Task: estimate the DFT (PBE) result for MgVH<sub>4</sub> (R-3m) (no spin).
Answer: ΔE<sub>f</sub> -0.14 eV per atom

Q: What does DFT (PBE) give for Ge2TeS (R3m)?
A: The density ρ is 5.15 g/cm^3, the energy above the convex hull of competing phases is 55 meV per atom and the atomisation energy per atom is 3.36 eV per atom.

Q: What does r2SCAN meta-GGA give for SrPd<sub>2</sub>AuZn<sub>2</sub> (Cmmm)?
A: The atomic volume is 18.7 Å^3/atom.

Q: What does r²SCAN+U give for Mn<sub>2</sub>F<sub>5</sub> (P2<sub>1</sub>) (remark: the magnetic order is undecided)?
A: The net spin moment is 1.29 μ_B/atom.

Task: estimate the r2SCAN meta-GGA result for Li2Hg2S3 (Fmm2).
Answer: modulus of rigidity 5 GPa and modulus of elasticity 12 GPa

Q: What does r²SCAN+U give for MnV<sub>2</sub>O<sub>5</sub> (C2/c)?
A: The largest local moment is 4.10 μ_B, the saturation magnetic polarisation J<sub>s</sub> is 0.88 T and the ferromagnetic stabilization energy relative to the lowest competing magnetic order is 5 meV per magnetic atom.

Task: estimate the HSEsol result for Ca<sub>2</sub>PdN<sub>2</sub> (Cmc2<sub>1</sub>).
Answer: ΔE<sub>f</sub> -0.59 eV per atom

Q: What does DFT (PBE) give for EuGd<sub>3</sub>C<sub>2</sub>Cl<sub>3</sub> (P2<sub>1</sub>/m)?
A: The atomic volume is 23.2 Å^3/atom.

Q: What does r2SCAN meta-GGA give for lithium selenogallate (Pna2<sub>1</sub>)?
A: The atomic volume is 23.4 Å^3/atom.
In experiments on it, the volume is 22.98 Å³/atom (diffraction).

Q: What does r²SCAN+U give for LiCr<sub>2</sub>O<sub>4</sub> (Pmn2<sub>1</sub>)?
A: The theoretical energy band gap is 0.00 eV.

Q: What does HSE06 hybrid DFT give for NaTlSe<sub>2</sub> (I-42d)?
A: The theoretical minimum direct energy gap is 1.49 eV.

Q: What does r2SCAN meta-GGA give for NaGaGe (P6<sub>3</sub>/mmc)?
A: The density ρ is 3.91 g/cm^3 and the atomisation energy per atom is 2.81 eV per atom.

Q: What does r²SCAN+rVV10 give for wolframite-type manganese(II) molybdate?
A: The largest local moment is 3.93 μ_B.

Q: What does r²SCAN+D4 give for Hg<sub>4</sub>SF<sub>2</sub> (Fmm2)?
A: The theoretical energy band gap is 1.70 eV.

Task: estimate the r2SCAN meta-GGA result for LiNiF<sub>3</sub> (Pnma).
Answer: theoretical minimum direct energy gap 3.29 eV

Q: What does HSE06 hybrid DFT give for PbMgSc<sub>2</sub>O<sub>5</sub> (Cmcm)?
A: The theoretical energy band gap is 4.05 eV.

Task: estimate the r²SCAN+rVV10 result for Sr(OH)F·2H2O (Pmc21).
Answer: theoretical minimum direct energy gap 5.34 eV

Q: What does optB86b-vdW give for AlO(OH) (R3m)?
A: The density ρ is 3.13 g/cm^3.
As measured, AlO(OH) (diaspore, Pnma) has a density of 3.378 g/cm³ (X-ray).

Q: What does r²SCAN+U give for LiMnF<sub>4</sub> (P2<sub>1</sub>/c)?
A: The transport spin polarization for the optimal current direction is 0.0 %, the largest altermagnetic band splitting is 0.00 eV, the average altermagnetic spin splitting is 0.000 eV and the energy of the lowest non-altermagnetic order relative to the lowest altermagnetic order is -2.1 meV per magnetic atom.

Task: estimate the r2SCAN meta-GGA result for Rb2LiCoF6 (Fm-3m).
Answer: density ρ 4.28 g/cm^3, energy above the convex hull of competing phases -7 meV per atom and atomisation energy per atom 4.09 eV per atom

Task: estimate the DD-r²SCANH with spin-orbit coupling result for Ag7ZrF15 (Cm).
Answer: smallest vertical gap relative to the band gap E<sub>g</sub>, both from DD-r2SCANH 0.03 eV

Q: What does r2SCAN meta-GGA give for Li<sub>3</sub>Mg<sub>2</sub>ZnN<sub>3</sub> (Imm2) (gap: HSE06, wavelength: 400, thickness: 500)?
A: The theoretical Kane energy at the minimum direct band gap is 5.34 eV.

Q: What does r2SCAN meta-GGA give for CsMgFeTe<sub>3</sub> (Cmcm)?
A: The net spin moment is 0.00 μ_B/atom.

Task: estimate the r2SCAN meta-GGA result for PbTa<sub>3</sub>S<sub>6</sub> (P6<sub>3</sub>/mcm).
Answer: theoretical energy band gap 0.00 eV
In the lab, it shows a band gap of 0 eV (a metal, no gap).